Li2PbGeS4 (I-42m), using the Li2PbGeSe4 cell parameters | DFT (r2SCAN) (remark: without LO-TO splitting) | highest zone-center phonon frequency 357 cm⁻¹
Li7Zn (Fm-3m) | PET-OMAD-S (machine-learned potential) | lowest optical phonon at the zone centre (negative if imaginary) 80.19 cm⁻¹
HfZrW2Ge2 (I4mm) | DFT (r2SCAN) | density 12.29 g/cm³ | mean distance to the nearest neighbour 2.734 Å | lattice constant a 3.857 Å | lattice constant c 14.22 Å | mean distance from the W site to its 8 nearest neighbours 2.722 Å
OsPdAs (F-43m) | r²SCAN+rVV10 | volume 16 Å³ per atom
Pb2HgSeTe2 (P1) | DFT-PBEsol | lowest optical phonon at the zone centre (negative if imaginary) 28.54 cm⁻¹
SrMg2Ti2O7 (Imm2), uniaxial [100] strain of -2% | DFT-PBEsol | lowest optical phonon at the zone centre (negative if imaginary) 67.42 cm⁻¹ | mean electronic relative permittivity 4.946 | long-wavelength refractive index (mean over directions) 2.224
HfWSi (Ima2) | DFT-PBEsol | formation energy -0.5 eV per atom
Mg2Cd3S3Se2 (R3m), under biaxial strain of -1.5% in the (0001) plane | DFT-PBEsol | lowest optical phonon at the zone centre (negative if imaginary) 25.41 cm⁻¹
Ba2RuH6 (Fm-3m) | DFT-PBEsol | volume 14 Å³ per atom
In3Ga3Sb2As3P (Cm) | PET-MAD-S 1.6 (machine-learned potential) | longitudinal speed of sound in a polycrystal 4.169 km/s | transverse speed of sound in a polycrystal 2.329 km/s | elastic Debye temperature 257.3 K
Hg4ZnS5 (I-4m2) | DFT-PBEsol (remark: without LO-TO splitting) | highest zone-center phonon frequency 281 cm⁻¹
GeMo3C3Sn (Amm2) | DFT-PBEsol | volume 16 Å³ per atom
HfZrMoIr (F-43m) | DFT-PBEsol (remark: without LO-TO splitting) | highest zone-center phonon frequency 201 cm⁻¹
CdAsO2Cl (P21/m) | SevenNet-0+D3(BJ) (machine-learned potential) | lowest optical phonon at the zone centre (negative if imaginary) -149.2 cm⁻¹
Li6PO5I (F-43m) | DFT (r2SCAN) (remark: doubtful) | hole mass (harmonic mean over directions) 3.498 m_e
Hf3S2Se3Te (P3m1) | DFT (r2SCAN) (remark: doubtful: it includes the strain energy of another functional's geometry) | formation energy -1.5 eV per atom
WSnS2Se2 (P-3m1) | vdW-DF3-opt1 | density of states within about 0.2 eV of the Fermi level 0.269 states/eV per atom
hexagonal diamond silicon (P63/mmc), under biaxial strain of -1.5% in the (0001) plane | SCC-DFTB (tight binding) (remark: without LO-TO splitting) | highest zone-center phonon frequency 515 cm⁻¹ [experiment: unstrained Si (4-layer polytype, P63/mmc): highest zone-centre phonon 516 cm⁻¹ (powder, Raman at room temperature)]
K6Zn3O (C2/m) | hybrid DFT (HSE06) | formation energy -0.2 eV per atom
Y2ScInN4 (Pmmm) | MACE-MPA-0 (machine-learned potential) | shear modulus (Hill average) 110.3 GPa | Young's modulus (Hill average) 269.0 GPa | Poisson's ratio (Hill average) 0.219 | longitudinal speed of sound in a polycrystal 7.149 km/s | transverse speed of sound in a polycrystal 4.289 km/s | elastic Debye temperature 591.5 K
Ba2SrSeO6 (Fm-3m) | DFT-PBEsol | lowest optical phonon at the zone centre (negative if imaginary) 29.04 cm⁻¹
MgZn2S3 (Pmn21) | DD-PBE0 | computed band gap 3.9 eV
W8NbMo (P-1) | DFT-PBEsol | bulk modulus 304 GPa
CdZr2N (R-3m) | hybrid DFT (HSE06) | density of states within about 0.2 eV of the Fermi level 0.353 states/eV per atom | mean Fermi velocity 5.272 10⁵ m/s
GeSc2STe3 (R3m), +1% equibiaxial strain in (0001), other strain components zero | hybrid DFT (HSE06) | density of states within about 0.2 eV of the Fermi level 0.208 states/eV per atom
Ga4NPAs2 (Amm2) | DFT (r2SCAN) | formation energy -0.3 eV per atom
CaAg2S4 (I41/a) | DFT-PBEsol | lowest optical phonon at the zone centre (negative if imaginary) 69.10 cm⁻¹
zinc metagermanate (Amm2), uniaxial [010] strain of +1.6% | PET-OMat-S+D3(BJ) (machine-learned potential) | energy relative to the unstrained cell 2.214 meV/atom | uniaxial stress, positive in tension 3.050 GPa
Bi4S4I3Cl (P3m1) | r²SCAN+D3(BJ) | volume 32 Å³ per atom
manganese mononitride (P-62m) | DFT-PBEsol | net magnetic moment 1.0 μB per atom
Ti3Cu4 (I4/mmm), -1% uniaxial strain along [001] | EAM (force field) (remark: doubtful: it relaxed to a cell whose proportions differ from the given one's by over 8%) | lowest optical phonon at the zone centre (negative if imaginary) 99.46 cm⁻¹
Cu2Ti (Cmcm) | PBEsol+DMFT | computed band gap 0.0 eV